Computed values

Within revPBE+D3, HoAu2 (I4/mmm) is found to have an enthalpy of formation of -0.86 eV atom⁻¹.
As measured, PtS (P42/mmc) has a formation enthalpy of -83.7 kJ/mol, or -0.434 eV/atom (powder, 298 K). Within r2SCANh, PtS (platinum monosulfide) (P42/mmc, no. 131) is found to have an enthalpy of formation of -0.62 eV atom⁻¹.
GaBa2Se4 (P21/c, no. 14) was studied in BEEF-vdW, where its enthalpy of formation equals -1.49 eV atom⁻¹.
Experimentally, NdAlO3 (R-3c) has a formation enthalpy of -1794.1 kJ/mol (perovskite, 298 K). neodymium aluminum oxide perovskite (R-3c, no. 167) was studied in GGA-PBE, where its enthalpy of formation equals -3.22 eV atom⁻¹.
Re2P (Pnma, no. 62) was studied in vdW-DF-cx, where its enthalpy of formation equals -0.33 eV atom⁻¹.
Measurements on Ir2Gd (Fd-3m) find a formation enthalpy of -210 kJ/mol, or -0.71 eV/atom (powder, direct synthesis calorimetry). cubic Laves phase Ir2Gd was studied in optB88-vdW, where its enthalpy of formation equals -0.85 eV atom⁻¹.
In the lab, V2O5 (Pmmn) shows a formation enthalpy of -1550 kJ/mol (298 K, Kubaschewski thermochemical tables). Within SCAN, α-vanadia (Pmmn, no. 59) is found to have an enthalpy of formation of -2.50 eV atom⁻¹.
Experiment gives TiBr4 (Pa-3) a formation enthalpy of -617.98 kJ/mol, or -1.281 eV/atom (298 K). Within BEEF-vdW, TiBr4 (titanium(IV) bromide) (Pa-3, no. 205) is found to have an enthalpy of formation of -1.27 eV atom⁻¹.
Within r2SCAN meta-GGA, Li2WO6Te (P21/c, no. 14) is found to have an enthalpy of formation of -2.02 eV atom⁻¹.
Experimentally, GaBr3 (phase not stated) has a formation enthalpy of -92.4 kcal/mol (298 K). GaBr3 (P21/c) was studied in OFR2, where its enthalpy of formation equals -0.82 eV atom⁻¹.
Within RPBE, SnGa4S7 (Pc, no. 7) is found to have an enthalpy of formation of -0.62 eV atom⁻¹.
Within DFT-LDA, BaNd2Ti3O10 (P21/m) (remark: it relaxed far from the starting structure) is found to have an enthalpy of formation of -3.60 eV atom⁻¹.